DFT results

| formula | symmetry | system | method | remark | conduction band minimum below the vacuum level [eV] | experiment |
|---|---|---|---|---|---|---|
| wurtzite CdTe (10-10) surface | P63mc, no. 186 | 16.2 Å film | PBE | - | 4.22 | CdTe (zinc blende, F-43m): electron affinity 4.28 eV (300 K) |
| WZ AsGa (10-10) surface | - | 3.5 Å film | HSE06@PBE | - | 3.24 | AsGa (zincblende, F-43m): electron affinity 4.1 eV (300 K) |
| AlO4Ta (110) surface | I41md, no. 109 | 4.6 Å film | PBEsol | - | 4.09 | - |
| zinc-blende AlAs (110) surface | F-43m, no. 216 | 16.2 Å film | LAK | - | 4.06 | AlAs (F-43m): electron affinity 3.5 eV (approximate value) |
| ordered Cs0.5Na0.5F (11-20) surface | R-3m, no. 166 | 5.7 Å film | PBE | - | 1.06 | - |
| BiI3-type Cl3Fe | - | 2D form, 1 layer | LDA | not the ground state | 6.89 | - |
| ordered In0.5Ga0.5Te | P63mc, no. 186 | 2D form, 1 layer | LDA | doubtful | 4.21 | - |
| GaO3Sc (001) surface | Pnma, no. 62 | 10.0 Å film | r2SCAN | - | 3.23 | - |
| SSb2Te2 | R3m, no. 160 | 2D form, 1 layer | PBE+D3 | doubtful | 3.94 | - |
| Sc2AlInN4 | Cm | (010) surface, 7.8 Å film | r²SCAN+D3(BJ)-ATM | - | 3.35 | - |
| α-cristobalite GeO2 (001) surface | P41212, no. 92 | 9.1 Å film | PBEsol | - | 6.07 | - |
| alpha-GeSe | Pnma | sheet, 2 layers | LDA | - | 4.03 | GeSe (Pnma): electron affinity 4.27 eV (ionisation energy less the band gap) |